Calculated properties

## BiVO2Se2 [P-6m2]
PBE+D3(BJ) results
mass per unit volume: 7.542 g/cm³
mean nearest-neighbor separation: 2.496 Å
lattice parameter a: 2.955 Å
lattice parameter c: 13.10 Å
Bi-site bond length averaged over the 6 nearest neighbours: 2.955 Å

## NaCl-type calcium monoselenide
DFT (PBE) results
cell volume per atom: 26 Å^3/atom

## In3GaP4 [I-42m], on the lattice of In3GaSe4
r2SCAN meta-GGA results
DOS within ~0.2 eV of E_F: 0.896 states/eV per atom

## ZrTiSe2Te2, 2D form
DFT-LDA results
remark: doubtful
vacuum work function: 5.0 eV

## In2GaNAs2 [P3m1]
DFT (PBEsol) results
bulk modulus B_0: 73 GPa

## niobium digermanide (NbGe2) [I4/mmm]
DFT (PBE) results
softest optical mode frequency at q = 0 (negative if unstable): 155.5 1/cm

## plumbous chloride (PbCl2) [P63mc]
HSEsol results
calculated smallest direct gap: 4.035 eV
measured: PbCl2 (orthorhombic, Pnma): band gap = 4.88 eV (298 K)

## YTe [P-6m2], +0.75% biaxial strain in the (0001) plane
DFT (PBE) results
remark: without LO-TO splitting
highest phonon wavenumber at q = 0 (without LO–TO splitting): 169 1/cm

## Mg3S2Se [P-3m1], +2% biaxial strain in the (11-20) plane
DFT-LDA results
cell volume per atom: 18 Å^3/atom

## gamma-YPS, under biaxial strain of -0.75% in the (001) plane
PET-OMat-S (machine-learned potential) results
strain energy per atom: 1.026 meV atom⁻¹
average in-plane stress (σ_xx + σ_yy)/2 (tensile > 0): -1.639 GPa

## CdZn3S3Se [Cm], under biaxial strain of +0.8% in the (001) plane
PET-MAD-S 1.6 (machine-learned potential) results
strain energy per atom: 0.857 meV atom⁻¹
average in-plane stress (σ_xx + σ_yy)/2 (tensile > 0): 0.768 GPa

## Sr2HfTiO6 [I4/m], under biaxial strain of -1.5% in the (001) plane
DFT (PBEsol) results
lattice parameter a: 5.516 Å
lattice parameter c: 8.121 Å
mass per unit volume: 6.687 g/cm³
mean nearest-neighbor separation: 2.083 Å
shortest O nearest-neighbour distance: 1.934 Å
maximum distance from O to its first-shell neighbors: 2.071 Å

## MoSiC2 [P3m1], P3m1 order with 12% unlike pairs
PET-MAD-S 1.6 (machine-learned potential) results
cell volume per atom: 11 Å^3/atom

## HfSe2, sheet, +0.8% biaxial strain in its plane
DFT (PBE) results
remark: without LO-TO splitting
highest phonon wavenumber at q = 0 (without LO–TO splitting): 218 1/cm

## HfNb2N3 [P4/mmm]
r2SCAN meta-GGA results
lattice parameter a: 3.139 Å
lattice parameter c: 13.40 Å
mass per unit volume: 10.22 g/cm³
mean nearest-neighbor separation: 2.197 Å

## ZrSe2 [P-3m1], -3% uniaxial strain along [11-20]
DFT-LDA results
remark: without LO-TO splitting
highest phonon wavenumber at q = 0 (without LO–TO splitting): 257 1/cm

## lithium vanadium disulfide (LiVS2) [C2/m]
r2SCAN meta-GGA results
cell volume per atom: 16 Å^3/atom
measured: LiVS2 (P-3m1): volume = 15.19 Å³/atom (diffraction)

## lithium magnesium germanate (Li2MgGeO4) [C2/m]
rigid-ion Morse (force field) results
remark: without LO-TO splitting
highest phonon wavenumber at q = 0 (without LO–TO splitting): 814 1/cm

## alpha-quartz silicon(IV) oxide [P3221], under biaxial strain of +0.5% in the (0001) plane
r2SCAN meta-GGA results
remark: doubtful: the differences between the cells may be largely numerical noise or rounding
CBM effective mass: 0.50 m0
measured: SiO2 (amorphous): electron mass = 0.5 m_e (film, tunnelling effective mass, thermally grown thin oxide, Fowler-Nordheim tunnelling)

## InGaSeTe [P63mc]
r2SCAN+rVV10 results
calculated E_g: 0.3 eV

## LiRh [P-6m2], same cell size and shape as LiPt
DFT (PBEsol) results
remark: doubtful
average Fermi velocity: 3.195 10⁵ m/s

## GaSe, sheet
PBE0@PBE results
ionisation energy: 6.7 eV

## nitrate of potash-IV, under biaxial strain of +3% in the (001) plane
PET-OMAD-S (machine-learned potential) results
cell volume per atom: 16 Å^3/atom
measured: unstrained KNO3 (Pnma): volume = 15.96 Å³/atom (298 K, diffraction)

## TiCo2Al [P4/mmm]
PW91 results
formation enthalpy: -0.6 eV/atom
measured: TiCo2Al (Fm-3m): formation enthalpy = -220 kJ/mol (powder, 298 K, high-temperature direct synthesis calorimetry)